Simulation summary

Formula	Space group	Case	Theory	Remark	Result	lab value
Ba$_2$IrAgC	P4/mmm, #123	-	optB88-vdW	doubtful: it includes the strain energy of another functional's geometry	E$_{form}$ -0.29 eV atom⁻¹	-
high-temperature hexagonal barium monoaluminate	-	-	rigid-ion Morse (force field)	doubtful: the result may have an error that comes from the set-up or the analysis; without LO-TO splitting	maximum zone-center phonon frequency (no LO-TO splitting) 909 1/cm	-
TiNbMoGe	P4mm, #99	-	PET-OMat-S (machine-learned potential)	without LO-TO splitting	maximum zone-center phonon frequency (no LO-TO splitting) 264 1/cm	-
Ca$_4$La$_4$IrRu	I4/mmm, #139	(001) in-plane biaxial strain of +1%, no out-of-plane cell relaxation	PET-OMat-S (machine-learned potential)	-	frequency of the lowest Γ-point optical mode (negative values denote imaginary frequencies) -33.87 1/cm	-
W$_3$Mn	Cmmm, #65	-	HSE06 hybrid DFT	doubtful; without LO-TO splitting	maximum zone-center phonon frequency (no LO-TO splitting) 247 1/cm	-
LiBeAs	P63mc	-	r²SCAN0	-	computed minimum direct energy gap 3.343 eV	-
B2 CoFe	-	-	GGA-PBEsol	-	average volume per atom 11.0 Å^3/atom	volume = 11.66 Å³/atom (diffraction)
Mn$_5$Al	P4/mmm, #123	-	PBEsol+DMFT	-	largest screened d-shell local moment in the paramagnetic phase 2.767 Bohr magnetons; largest unscreened (instantaneous) d-shell local moment 3.181 Bohr magnetons	-
Hf$_3$Rh$_2$Pt	P4/mmm, #123	-	rev-vdW-DF2	-	average volume per atom 17.5 Å^3/atom	-
SnGeS4	I-4	-	HSEsol	-	computed band-gap energy 3.13 eV	-
In$_4$O$_4$I$_3$Br	Cm, #8	-	SevenNet-0+D3(BJ) (machine-learned potential)	without LO-TO splitting	maximum zone-center phonon frequency (no LO-TO splitting) 505 1/cm	-
Sc3AlN4	Cmmm	-	HSE06 hybrid DFT	-	computed band-gap energy 1.31 eV	-
delafossite copper indium oxide	R$\bar{3}$m, #166	[11$\bar{2}$0], [1$\bar{1}$00] shear strain component = +1.2%	DFT-LDA	-	computed minimum direct energy gap 0.771 eV	-
CsKBrI	R3m, #160	-	MS2	-	computed minimum direct energy gap 4.489 eV	-
CdHg2Zn2Te5	Imm2	-	PET-OMAD-S (machine-learned potential)	-	K$_0$ 43 GPa	-
CdHg$_3$Te$_4$	R3m, #160	at 2 gigapascals	GAM	without LO-TO splitting	maximum zone-center phonon frequency (no LO-TO splitting) 138 1/cm	-
BeHgMgSe3	Imm2	-	r²SCAN+rVV10	-	electron effective mass m* 0.15 m₀	-
Rb2NaMgF6	Fm-3m	-	r2SCAN meta-GGA	-	computed band-gap energy 0.00 eV	-
Ni$_3$In	Pm$\bar{3}$m, #221	+2% [110] uniaxial strain	MACE-MPA-0 (machine-learned potential)	-	elastic strain energy 2.843 meV atom⁻¹; axial stress under uniaxial loading (tensile positive) 3.333 GPa	-
HfZrIn	P6$_3$/mmc, #194	-	PET-OMAD-S (machine-learned potential)	-	C$_{44}$ 42.13 GPa; highest phonon frequency at q = 0 for the cell used in the calculation 171.2 1/cm; enthalpy of mixing ΔH$_{mix}$ from the P63/mmc end members Zr$_2$In and Hf$_2$In 3.477 meV atom⁻¹; ν$_{VRH}$ 0.298; longitudinal wave speed c$_L$ in a polycrystal 4.093 km s⁻¹; transverse wave speed c$_T$ in a polycrystalline solid 2.194 km s⁻¹	-
Mo2CrS2Se4	P3m1	-	r²SCAN+rVV10	not the ground state; doubtful	average volume per atom 19.7 Å^3/atom	-
LaSc$_2$Ga$_3$	P4/mmm, #123	biaxial ε$_∥$ = +1.6%, (001) plane	HISS	-	DOS within ~0.2 eV of E$_F$ 0.376 states/eV per atom; elastic strain energy 3.948 meV atom⁻¹; half-trace of the in-plane stress tensor (compression negative) 1.723 GPa	-
Sn3CdSSe3	R3m	-	r2SCAN meta-GGA	-	E$_{form}$ -0.47 eV atom⁻¹	-
K$_2$AgAuTe$_2$	P$\bar{6}$m2, #187	-	LAK	-	average volume per atom 33.1 Å^3/atom	-
TaNb$_2$Cr$_2$Mo	Cmmm, #65	biaxial ε$_∥$ = +2.4%, (010) plane	HSE06 hybrid DFT	-	DOS within ~0.2 eV of E$_F$ 0.686 states/eV per atom; elastic strain energy 20.44 meV atom⁻¹; half-trace of the in-plane stress tensor (compression negative) 7.952 GPa	-
Cu2CdTiS4	I-42m	-	AM05	doubtful	harmonic average of the effective mass of holes over crystal directions 1.070 m₀	-
HfRuCoGa	F-43m	-	mBEEF	-	E$_{form}$ -0.67 eV atom⁻¹	-
GeSi$_5$C$_6$	P31m, #157	in the SnSi$_5$C$_6$ lattice	HISS	-	computed minimum direct energy gap 3.781 eV	-
WMoSe$_4$	R3m, #160	-	GFN1-xTB (tight binding)	doubtful: it relaxed to a cell whose proportions differ from the given one's by over 8%; without LO-TO splitting	maximum zone-center phonon frequency (no LO-TO splitting) 303 1/cm	-
Zr2VGa3	R-3m	-	HSE06 hybrid DFT	without LO-TO splitting	maximum zone-center phonon frequency (no LO-TO splitting) 368 1/cm	-
Pd$_3$Se$_2$	R32, #155	-	MACE-MPA-0 (machine-learned potential)	-	average volume per atom 19.4 Å^3/atom	-
Cs4Au2PAs	Amm2	-	r2SCAN meta-GGA	doubtful	mean clamped-ion dielectric constant 6.308; directionally averaged long-wavelength refractive index 2.511	-